DFT results

| crystal | space group | case | functional | result | experimental value |
|---|---|---|---|---|---|
| Te | #221 | ε_biax = -1.2% in the (001) plane | LDA | calculated VBM–CBM gap 0.0 eV | unstrained Te (trigonal, P3121): band gap 0.32 eV (quoted from earlier literature) |
| ordered Sc0.8Al0.2N | #166 | - | PBE | frequency of the lowest Γ-point optical mode (negative values denote imaginary frequencies) 121.1 cm^-1 | - |
| MnPbAs2 | #160 | under an applied pressure of 4 GPa | PBEsol | total magnetic moment per atom 0.9 μ_B/atom | - |
| Al2Eu4Si3 | #194 | - | PBE+U | formation energy per atom -0.2 eV per atom | - |